[r2SCAN] intermetallic Sc4NiIn3 in P4/mmm: unit cell dimension a = 3.206 angstrom, lattice parameter c = 16.08 angstrom
[PBEsol] GaInAsSb in P222_1, Bi-for-Sb substitution, 1 of 8 replaced: theoretical ε(lowest unoccupied) − ε(highest occupied) = 0.000 eV
[LDA] Ag4Si in P-421c, (001) surface, 8.6 Å film: workfunction = 4.43 eV
[PBEsol] Sc4Te4Se in P-1: volume = 25.0 Å³ per atom
[r2SCAN] ordered Mg2.5Zn0.5Ga in P6_3/mmc, Li-for-Mg substitution (4-fold site), 1 of 30 replaced: average DOS within approximately ±0.4 eV of the Fermi level = 0.249 states/eV per atom
[PET-MAD-S 1.6 (machine-learned potential)] TiNbCAs in P63mc, neutral Nb vacancy, 32-atom cell, from the pure elements: E_f = 3.68 eV
[r2SCAN] manganese palladium phosphide (MnPdP) in P4/nmm, neutral Mn vacancy, supercell size: 24 atoms: average DOS within approximately ±0.4 eV of the Fermi level = 0.444 states/eV per atom, spin polarization P close to the Fermi level = -26.75 %, total spin magnetic moment of the cell = 14.41 Bohr magnetons, maximum local spin moment = 2.429 Bohr magnetons
[PBEsol] Au2BaSiSe4 in I222: electron band mass = 0.25 m_e
[MS0] Ba3Ti2InO9 in P-3m1, neutral O vacancy (next to 1 In and 1 Ti), 30-atom cell: total spin magnetic moment of the cell = 0.000 Bohr magnetons, maximum local spin moment = 0.000 Bohr magnetons
[MACE-MPA-0 (machine-learned potential)] ordered AlP0.8Sb0.2 in Cm, neutral P interstitial, supercell size: 30 atoms, reference: pure elements: E_f = 2.19 eV
[r2SCAN] vanadium hafnium niobium carbide (VHfNbC3) in P3m1: volume = 10.9 Å³ per atom
[PBEsol] sodium tungsten oxide (Na2WO4) in R-3: formation energy = -2.14 eV/atom [expt.: Na2WO4 (Fd-3m): formation enthalpy = -1545 kJ/mol, or -2.287 eV/atom (reaction calorimetry)]
[HSE06] (11-20) Zn3HgS3Te surface in P3m1, 6.0 Å slab: avg. NN distance rNN = 2.353 angstrom, film thickness measured between the outermost atomic centers = 4.759 angstrom, shortest interatomic distance = 2.253 angstrom
[MS-PBEl] cesium cadmium tin telluride (Cs2Cd2SnTe4) in C2/m, (010) surface plane, 9.3 Å slab: theoretical minimum vertical band gap = 1.291 eV
[r2SCAN] niobium cobalt phosphide (NbCoP) in P-62m, (10-10) surface plane, 15.6 Å slab: γ_surf = 2.68 J/m2
[r2SCAN] Mg4La3 in I4/mmm, (101) surface, 10.3 Å film: γ_surf = 0.85 J/m2
[LDA] intermetallic VMo, (001)-oriented film, t_film ≈ 12 Å, surface ∥ parent {100}_cubic, outermost Mo → Cr: average DOS within approximately ±0.2 eV of the Fermi level = 0.969 states/eV per atom, spin polarization P close to the Fermi level = 27.09 %, maximum local spin moment = 1.545 Bohr magnetons
[r²SCAN+rVV10] InSbGeTe4 in R3m, neutral Ge vacancy, supercell size: 28 atoms: mean outward displacement of first-shell atoms from the defect site = -0.035 angstrom, maximum host-atom displacement Δr_max = 0.356 angstrom
[PBEsol] Li2CsH3O3 in P2_1/m, S-for-O substitution (site 2 of 3), 1 of 12 replaced: theoretical largest energy gap near the Fermi level = 3.396 eV, theoretical ε(lowest unoccupied) − ε(highest occupied) = 3.396 eV
[HSE06] Au2CuSn4 in C2/m, (110) surface, 7.7 Å film (remark: doubtful: it includes the strain energy of another functional's geometry): γ_surf = 0.64 J/m2
[PET-OMat-S (machine-learned potential)] ordered Sn0.0625Ge0.0625Si0.875 in R3m, neutral Si vacancy (site 7 of 14), supercell size: 48 atoms, reference: pure elements: E_f = 3.55 eV
[LDA] Al5Sb3Se3 in Pmm2, Si-for-Al substitution (next to 3 Sb and 1 Se), 5% Si-doped: theoretical largest energy gap near the Fermi level = 0.772 eV, theoretical ε(lowest unoccupied) − ε(highest occupied) = 0.000 eV
[r²SCAN+rVV10] intermetallic NiRh7Pd2 in C2 (remark: doubtful: it includes the strain energy of another functional's geometry): alloy formation enthalpy from the Immm parent compounds Rh4Pd and Ni4Pd = 17.23 meV per atom
[r2SCAN] Zr3NbHf2GeSi2 in Amm2: Nb–neighbour distance averaged over the 11 closest atoms = 3.033 angstrom
[MS1] (110) HgCd2SSe2 surface in Cmc2_1, 12.8 Å slab: valence band maximum below the vacuum level = 5.79 eV
[HSE06] (100) tetragonal TaAgO3 surface, 5.5 Å slab: γ_surf = 0.77 J/m2
[HSE06+D3(BJ)] Mo3NbSe6Te2 in P1, P-for-Se substitution (site 1 of 6), 1 of 12 replaced (remark: doubtful: the average over energy may be far from the value at the Fermi level itself, and can even change the other way): average DOS within approximately ±0.4 eV of the Fermi level = 0.243 states/eV per atom
[SOGGA11-X] Pt4TiZrHf2S16 in C2/m: theoretical band gap Eg = 3.00 eV
[HSE06] (10-10) intermetallic La2RuCo3 surface in P6_3/mmc, 4.4 Å slab: theoretical band gap Eg = 0.00 eV
[PBEsol] CaPdAgZn in R3m: elastic tensor component C13 = 28.84 GPa, elastic tensor component C33 = 58.07 GPa, elastic tensor component C44 = 19.95 GPa, ν_VRH = 0.298, vL (polycrystal) = 3.673 km/s, polycrystalline transverse sound velocity = 1.970 km/s
[vdW-DF] rhombohedral perovskite CuLaO3, neutral Cu vacancy, supercell size: 40 atoms, reference: pure elements: E_f = 2.69 eV
[r²SCAN-L] SnGeSe2S in P2_1 (remark: doubtful: it includes the strain energy of another functional's geometry): alloy formation enthalpy from the P21/c parent compounds SnGeSe3 and SnGeS3 = 4.351 meV per atom